[DFT-PBEsol] SiS2 (P3221) (remark: without LO-TO splitting): ω_max(Γ) = 535 1/cm [experiment: SiS2 (bulk chain structure of edge-sharing tetrahedra, Ibam): highest zone-centre phonon = 630 cm⁻¹ (Raman)]
[PET-OMAD-S (machine-learned potential)] gamma TiAl, pressurized to 8 GPa (remark: without LO-TO splitting): ω_max(Γ) = 348 1/cm
[PET-OMAD-S (machine-learned potential)] NaHg2 (Fd-3m) (remark: without LO-TO splitting): ω_max(Γ) = 137 1/cm
[PET-OMAD-S (machine-learned potential)] TiAl2 (Cmcm) (remark: without LO-TO splitting): ω_max(Γ) = 340 1/cm